Simulation summary

B2 PdIn (at p = 7.5 GPa) was studied in PBEsol, where its calculated band gap equals 0.00 eV. Measurements on PdIn (B2, Pm-3m) at ambient pressure find a band gap of 0 eV (a metal, no gap).
Within PBE, ScAlSi2O7 (No. 5) is found to have a calculated band gap of 4.53 eV.
Pb2TiHfO6 (No. 123) was studied in HSE06, where its calculated band gap equals 3.60 eV.
Pt3PdSi4 (Pm) (+2% biaxial strain in the (010) plane, other dimensions held) was studied in PBEsol, where its calculated band gap equals 0.00 eV.
Within HSE06@PBE, a 2D sheet of MoTe2 (uniaxial strain εyy = +1.6%, y in-plane and ⊥ shortest lattice vector) is found to have a calculated band gap of 1.68 eV.
Within vdW-DF-cx, GaSBr (No. 59) (in the CrSBr lattice) is found to have a calculated band gap of 0.95 eV.
Within HSE06@PBE, Li2NbAsO6 (No. 148) is found to have a calculated band gap of 4.08 eV.
Cs2NaInCl6 (No. 225) ((001) plane strained biaxially by +1.6%) was studied in HSE06@PBE, where its calculated band gap equals 4.51 eV. Measurements on unstrained Cs2NaInCl6 (Fm-3m) find an optical gap of 4.9 eV (powder, UV-vis absorption).
Within LDA, orthorhombic LaScO3 (Pnma) is found to have a calculated band gap of 4.09 eV. In experiments on it, the band gap is 6.0 eV (onset of optical conductivity).
Within PBE0, NdOBr (No. 67) (+1.5% uniaxial deformation along [100], cell otherwise fixed) is found to have a calculated band gap of 5.27 eV.
MgSiN2 (No. 156) (at p = 3 GPa) was studied in HSE06@PBE, where its calculated band gap equals 2.99 eV. When MgSiN2 (wurtzite-type superstructure, orthorhombic, Pna21) at ambient pressure is measured, the band gap is 5.6 eV (powder, X-ray absorption and emission spectroscopy).
Within optB88-vdW, Sn2TiSe3Te3 (No. 156) is found to have a calculated band gap of 0.00 eV.
Within PBE+D3(BJ), ordered Cd0.5Zn0.5O (No. 160) ((11-20) plane strained biaxially by +1%) is found to have a calculated band gap of 0.00 eV.
ordered W0.25Mo0.75S2 (No. 187) ((0001) plane strained biaxially by -1%) was studied in HSE06@PBE, where its calculated band gap equals 1.27 eV.
GeSi5C6 (No. 156) (in the SnSi5C6 lattice) was studied in HSE06@PBE, where its calculated band gap equals 2.61 eV.
Within PBE, Na2SrSnO4 (No. 187) is found to have a calculated band gap of 0.34 eV.
Within HSE06, LaScAl2O6 (No. 164) is found to have a calculated band gap of 5.08 eV.
Sr2TiSnO6 (No. 225) (ε_[110] = -2.4%, uniaxial) was studied in B3LYP, where its calculated band gap equals 4.92 eV.
NbGa3 (No. 139) (at p = 15 GPa) was studied in PBE, where its calculated band gap equals 0.00 eV.
Within SCAN, IrPt3GeSi3 (No. 146) (at p = 4.5 GPa) is found to have a calculated band gap of 0.00 eV.
Within PBE, ordered Cs0.5Rb0.5Cl4 (No. 7) ((100) plane strained biaxially by -1.5%) is found to have a calculated band gap of 2.47 eV.
Within PBE, MgCdSSe (No. 156) (in the MgZnSSe lattice) is found to have a calculated band gap of 1.65 eV.
Within HSE06@PBE, Sn2SiS4 (No. 14) (ε_[010] = +1.5%, uniaxial) is found to have a calculated band gap of 2.58 eV. Experimentally, unstrained Sn2SiS4 (monoclinic, P21/c) has a band gap of 2.0 eV.
A 2D sheet of CdBr2 was studied in HSE06@PBE, where its calculated band gap equals 4.29 eV.
Within PBE, ZnSiO3 (R32) is found to have a calculated band gap of 3.28 eV.
Within PBE, HfZrTi2S8 (Pm) (-3.6% biaxial strain in the (001) plane, other dimensions held) is found to have a calculated band gap of 0.22 eV.
Within HSE06, a sheet of Ga4Se3Te3 is found to have a calculated band gap of 1.18 eV.
ordered GeS0.25Se0.75 (No. 6) was studied in LDA, where its calculated band gap equals 0.73 eV. When GeS0.25Se0.75 (alloy, Pnma) is measured, the band gap is 1.27 eV (nanostructure, diffuse reflectance).
BaGaGeH (P3m1) was studied in WC, where its calculated band gap equals 0.00 eV.
rock salt YSe (No. 225) (under biaxial strain of +2.4% in the (001) plane, other dimensions fixed) was studied in r2SCAN, where its calculated band gap equals 0.00 eV. In the lab, unstrained YSe (Fm-3m) shows a band gap of 0 eV (a metal, no gap).
Within WC, ordered Ta0.5Nb0.5P2 (No. 8) (ε_[100] = +1.2%, uniaxial) is found to have a calculated band gap of 0.00 eV.
Within GW (G0W0 from PBEsol), BN (No. 216) is found to have a calculated band gap of 6.07 eV. Experiment gives it a band gap of 6.4 eV (zincblende, 300 K).